Within DFT-PBE, CaSe2 [Pa-3] is found to have a calculated least direct gap of 2.07 eV.
YNb4N5 [R-3m] was studied in DFT-PBE, where its net moment equals 0.00 μB per atom.
Within DFT (r2SCAN), double perovskite Ca<sub>2</sub>FeWO<sub>6</sub> is found to have a volume of 11.6 Å³ per atom.
La2YMn3P3O3 [Pmmn] (double counting: following, kelvin: 600) was studied in PBEsol+DMFT at 600 K, paramagnetic, where its gap of the paramagnet by DMFT equals 0.6 eV, its paramagnet's largest lasting local moment along one axis by DMFT equals 4.3 μB and its largest instantaneous local moment along one axis by DMFT equals 4.38 μB.
Experimentally, AlP (zinc blende, F-43m) has a formation enthalpy of -167 kJ/mol (298 K). AlP [R3m] was studied in DFT (r2SCAN), where its energy of formation equals -0.74 eV per atom.
Within PBEsol+U+V, Fe<sub>9</sub>O<sub>10</sub> [P-1] (element: Fe) is found to have a mean U by linear response of 6.60 eV, a mean V to the ligands by linear response of 0.68 eV and a d share of the valence-band top by PBEsol+U+V of 29 %.
Within BEEF-vdW, BiMnO<sub>2</sub>(OH) [Cc] is found to have a volume of 14.1 Å³ per atom.
Within r2SCAN+rVV10, SrZnBi2 [I4/mmm] is found to have a volume of 29.3 Å³ per atom.
TiOF [Pca2<sub>1</sub>] was studied in a test of r2SCAN+U's magnetic order (no splitting calculated), where its mean altermagnetic splitting in HSE06 equals 0.000 eV.
Na<sub>2</sub>CaGeO<sub>4</sub> [I-42m] was studied in DFT (r2SCAN), where its volume equals 14.8 Å³ per atom.
Within the free ion's multiplets, Li10Sm2Zn3 [I4/mmm] is found to have a free f ion's effective moment at 300 K of 1.6 μB.
MgAlPS [Pca2<sub>1</sub>] was studied in DFT (r2SCAN), where its volume equals 21.6 Å³ per atom.
Within DFT (r2SCAN), HfFe<sub>2</sub>Be<sub>3</sub> [P6/mmm] is found to have a net moment of 0.00 μB per atom.
YTaC<sub>2</sub> [R-3m] was studied in DFT-PBE, where its calculated band gap equals 0.00 eV.
C11b Cr<sub>2</sub>Al [I4/mmm] was studied in DFT-PBE, where its volume equals 12.8 Å³ per atom.
LaCoSn [Pnma] was studied in DFT (r2SCAN), where its net moment equals 0.00 μB per atom.
CaP<sub>2</sub>N<sub>4</sub> [P2<sub>1</sub>] was studied in G0W0 with the Bethe-Salpeter equation (from r2SCAN) (remark: estimated for the indirect exciton, with the direct one at 5.97 eV), where its calculated optical gap by G0W0 and the Bethe-Salpeter equation equals 5.88 eV.
Within r2SCAN+rVV10, Cs<sub>2</sub>PuO<sub>2</sub>Cl<sub>4</sub> [C2/m] is found to have a calculated band gap of 1.29 eV.
Within hybrid DFT (HSE06), K2NiF4-type K<sub>2</sub>FeF<sub>4</sub> is found to have a largest atomic moment of 3.44 μB, a magnetisation of 0.00 T and a lead of parallel spins over the best other order of -29 meV per magnetic atom.
Al<sub>2</sub>ReO<sub>6</sub> [P-31m] was studied in DFT (r2SCAN), where its energy of formation equals -2.51 eV per atom.
La<sub>2</sub>MnFeSi<sub>4</sub> [Amm2] was studied in DFT (r2SCAN) (remark: the magnetic order is undecided), where its largest atomic moment equals 3.30 μB, its magnetisation equals 0.44 T, its size of the spin polarisation at Fermi level equals 19 % and its lead of parallel spins over the best other order equals 0.0 meV per magnetic atom.
Within r2SCAN+U, LiCoFeO<sub>3</sub> [C2/c] is found to have a largest atomic moment of 3.96 μB, a magnetisation of 0.00 T and a lead of parallel spins over the best other order of -88 meV per magnetic atom.
Within r2SCAN+rVV10, CsTl<sub>2</sub>F<sub>3</sub> [I4/mmm] is found to have a volume of 22.9 Å³ per atom.
Measurements on K2Pb2O3 (I213) find a volume of 21.31 Å³/atom (diffraction). K<sub>2</sub>Pb<sub>2</sub>O<sub>3</sub> [I2<sub>1</sub>3] was studied in DFT (r2SCAN), where its volume equals 21.5 Å³ per atom.
TiSnO<sub>4</sub> [P2/c] was studied in DFT (r2SCAN), where its volume equals 11.0 Å³ per atom.
NaIn<sub>5</sub>Se<sub>5</sub>S<sub>3</sub> [Cm] was studied in r2SCAN+rVV10, where its bulk modulus equals 25 GPa.
Ta<sub>2</sub>WRuOs<sub>4</sub>B<sub>2</sub> [P4/mbm] was studied in DFT-PBE, where its energy of formation equals -0.34 eV per atom.
Experimentally, SrBiO2Cl (Cmcm) has a band gap of 3.5 eV (powder). SrBiO<sub>2</sub>Cl [P4/mmm] was studied in r2SCAN+rVV10, where its calculated least direct gap equals 2.58 eV.
Within DFT (r2SCAN), Na<sub>4</sub>CuO<sub>2</sub>I<sub>2</sub> [Ibam] is found to have a volume of 23.8 Å³ per atom.
Cs<sub>2</sub>CuPaS<sub>4</sub> [Fddd] was studied in r2SCAN+rVV10, where its energy of formation equals -1.28 eV per atom.
Within r2SCANh, Ba2TaMoO6 [Fm-3m] is found to have a volume of 13.8 Å³ per atom.
CsCoFeSe3 [Ama2] was studied in r2SCAN+rVV10, where its density equals 4.93 g/cm³, its energy above competing phases equals 24 meV/atom and its cohesive energy equals 3.86 eV/atom.